Calculated properties

compound  space group  case  theory  remark  result  measured
beta-K2SO4-type barium orthosilicate  -  under 1.5 GPa pressure  DFT (PBEsol)  -  unit cell dimension a 7.430 Å; b-axis length 5.712 Å; c-axis length 10.11 Å; mass density 5.675 g/cm^3; mean nearest-neighbour (NN) spacing 1.921 Å; distance from oxygen to the closest atom in its first coordination shell 1.635 Å  Ba2SiO4 (Pnma): a = 7.507, b = 5.811, c = 10.22 Å (powder XRD, on the paper's own axes); Ba2SiO4 (Pnma) at ambient pressure: density = 5.48 g/cm³ (Eu2+-activated phosphor)
GaYN2  Cm  -  DFT (PBE)  -  heat of formation -0.86 eV/atom  -
Co₃NiSi₈  Pmmm  uniaxial [100] strain of +3%  DFT (PBEsol)  -  density of states within about 0.4 eV of the Fermi energy 0.284 states/eV per atom  -
WS₂ (tungsten disulfide)  P6₃/mmc  (0001) biaxial strain, ε = +3%  PBE+D3(BJ)  without LO-TO splitting  maximum zone-center phonon frequency (no LO-TO splitting) 423 cm^-1  WS2 (P63/mmc): highest zone-centre phonon = 438 cm⁻¹ (at 300 K, by infrared reflectance, on a pressed pellet)
Cd₂SnSe₃  P3̄m1  -  DFT (PBE)  -  B0 56 GPa  -
BiP₃Se₂Te₄  Imm2  -  r2SCAN meta-GGA  -  density of states within about 0.2 eV of the Fermi energy 0.459 states/eV per atom  -
CoPt₂Ni₂Si₄  P3m1  uniaxial [0001] strain of +1%  SevenNet-0 (machine-learned potential)  -  E_strain 0.696 meV per atom; longitudinal stress in uniaxial tension (+) or compression (−) 1.557 GPa  -
Ga4SeS3  P3m1  -  PET-OMAD-S+D3(BJ) (machine-learned potential)  -  volume per atom 20.9 Å^3/atom  -
GeHf₂N₄  P2₁/m  -  DFT (PBEsol)  -  conduction-band effective mass 0.41 m0  -
Au₃Ag₃Sn₂  Pm  shear strain of +3% between the [001] and [010] directions  DFT (PBEsol)  -  calculated band gap Eg 0.00 eV  -
K₂Si₂O₅ (potassium disilicate)  I4₁/a  -  DFT (PBEsol)  -  heat of formation -2.60 eV/atom  K2Si2O5 (phase not stated): formation enthalpy = -593.5 kcal/mol (298 K, crystalline, from the elements)
CoNiO₂  C2/m  -  DFT (PBE)  doubtful: it includes the strain energy of another functional's geometry  heat of formation -0.67 eV/atom  -